Crystal; Space group; Case; lab value; Method; Remark; Cell volume per atom [Å^3/atom]
Mg₃Zn₂SeTe₄; R3m; -; -; PBEsol; -; 29.8
Hf₂ZrNbN₄; Pmmm; -; -; SevenNet-l3i5 (machine-learned potential); -; 11.7
Cd₂BeSeTe₂; P3m1; -; -; PET-OMAD-S (machine-learned potential); -; 27.9
Ba2CaWO6; I4/m; -; volume = 14.76 Å³/atom (diffraction); r2SCAN; -; 14.9
MgZn₂O₃; Immm; -; -; PBEsol+D3; doubtful: it relaxed to a cell whose proportions differ from the given one's by over 8%; 10.3
TiPtSi; F-43m; +1% biaxial strain in the (110) plane; -; PBEsol; -; 16.8
gamma′-GaSe; R-3m; at 1 GPa; GaSe (P63/mmc) at ambient pressure: volume = 24.13 Å³/atom (diffraction); r2SCAN+D3(BJ); -; 23.8
zinc-blende SiGe; F4̄3m; +0.75% [110] uniaxial strain; -; GFN1-xTB (tight binding); -; 23.2
Cd2HgSeS2; Imm2; -; -; Stillinger-Weber (force field); -; 25.9
TaPd; P4/mmm; -; -; r2SCAN; -; 16.1
Zr₂SSeTe₂; P3m1; -; -; HSE06+D3(BJ); -; 25.3
PtAg₃; Pm3̄m; +2% [001] uniaxial strain; -; MACE-MPA-0 (machine-learned potential); -; 17.3
ZrMoC; P31m; -; -; r2SCAN; -; 14.4
VMn₃In₂C₂; P3m1; -; -; optPBE-vdW; -; 13.2
ScAl₂B₆; P6/mmm; -; -; optB86b-vdW; -; 9.0
HfZr₅Rh₄Cu₂; I4mm; -; -; PBEsol; -; 17.0
Y₂CN₂O₂; P6₃/mmc; +0.75% [0001] uniaxial strain; -; r2SCAN; -; 14.0
Ag₂Bi₂SeTe₃; C2/m; -; -; HSE06; -; 28.8
Ga2AlAsSe2S; Cm; -; -; PET-OMAD-S (machine-learned potential); -; 23.6
HfZrO₄ (HZO); P2₁/c; -; -; r2SCAN; -; 12.6
YZn₂Ga₂; Fmmm; -; -; r2SCAN; -; 17.9
Ni4W; I4/m; -; volume = 11.67 Å³/atom (diffraction); r2SCAN+rVV10; -; 11.3
AuAlS2; R-3m; -; -; MS-PBEl; -; 19.6
SrZr2Pt2; I4/mmm; -; -; LDA; -; 22.7